{"formula": "(0001)-oriented rhombohedral Ru surface", "sg": "R3̄m, No. 166", "case": "10.7 Å film", "xc": "HSE06", "computed band gap Eg [eV]": 0.00, "lab value": "bulk Ru (P63/mmc): band gap 0 eV (a metal, no gap)"}